Calculated properties

formula  symmetry  case  experiment  method  remark  mean atomic volume [Å³/atom]
PbCdGeS4  I-4, No. 82  (001) plane strained biaxially by +2.4%  -  PET-OMat-S (machine-learned potential)  -  29.8
ZnSiN2  R3m  -  -  PBEsol+D3(BJ)  -  10.3
indium gallium arsenide (In2GaAs3)  Imm2, No. 44  -  -  PET-MAD-S 1.6 (machine-learned potential)  -  26.5
RuNi2Cu2 intermetallic  C2/m, No. 12  (100) plane strained biaxially by -1.5%  -  PBEsol  -  11.3
tetragonal Bi2Pd  -  -2.4% uniaxial deformation along [110]  unstrained Bi2Pd (I4/mmm): volume = 24.46 Å³/atom (diffraction)  optB88-vdW  -  25.2
FeIn2S4  Fd-3m  no spin  -  PBEsol  -  19.7
Ge3As4  I-43d, No. 220  (001) plane strained biaxially by +1.6%  -  PBEsol  -  22.1
neodymium iron oxide (NdFeO3)  Pm-3m, No. 221  -  NdFeO3 (Pnma): volume = 11.82 Å³/atom (293 K, diffraction)  rigid-ion Morse (force field)  not the ground state  12.1
Sn2S3Se  Cm, No. 8  at 6 gigapascals  -  LDA  -  20.0
Cu3TaTe3Se  R3m  -  -  PET-OMat-S+D3(BJ) (machine-learned potential)  -  23.8
indium gallium nitride (InGaN2)  P3m1, No. 156  -  -  PET-OMAD-S (machine-learned potential)  -  13.4
thortveitite-type Cd2V2O7  -  (001) plane strained biaxially by -1.2%  unstrained Cd2V2O7 (P-1): volume = 12.79 Å³/atom (296 K, diffraction)  PBE  -  14.5
SiC  Pmm2, No. 25  -  SiC (R3m): volume = 10.33 Å³/atom (diffraction)  LDA  -  13.0
aluminum nitride (AlN)  -  -1% uniaxial deformation along [0001]  unstrained AlN (P63mc): volume = 10.43 Å³/atom (diffraction)  PBEsol  -  10.4
mercury zinc selenide (HgZnSe2)  R3m, No. 160  -  -  SevenNet-l3i5+D3(BJ) (machine-learned potential)  -  26.0
hafnium zirconium sulfide (HfZrS4)  P-1, No. 2  -  -  r2SCAN+D3(BJ)  -  22.4
magnesium zinc oxide (MgZnO2)  Cm, No. 8  (001) plane strained biaxially by +1.5%  -  PET-OMAD-S+D3(BJ) (machine-learned potential)  -  11.8
GdIr3  Pm-3m  -  -  PET-OMat-S (machine-learned potential)  -  16.9
InGaAlN3  P3m1  +2.4% uniaxial strain along [11-20]  -  SevenNet-l3i5 (machine-learned potential)  -  12.9
lead zirconium titanium oxide (Pb2ZrTiO6)  I4mm, No. 107  (100) plane strained biaxially by +2%  -  PBEsol  -  13.7
MnFe3Ni12 intermetallic  P4/mmm, No. 123  (001) plane strained biaxially by +1.6%  -  SevenNet-0 (machine-learned potential)  -  11.2
ThLa intermetallic  Pm-3m, No. 221  -  -  rev-vdW-DF2  -  33.1
lead zirconium oxide (PbZrO3)  Amm2, No. 38  (010) plane strained biaxially by +0.8%  unstrained PbZrO3 (Amm2): volume = 14.36 Å³/atom (diffraction)  r²SCAN  -  14.8
barium strontium zirconium oxide (BaSrZr2O6)  P4/mmm, No. 123  +0.8% uniaxial deformation along [100]  -  rigid-ion Morse (force field)  -  14.7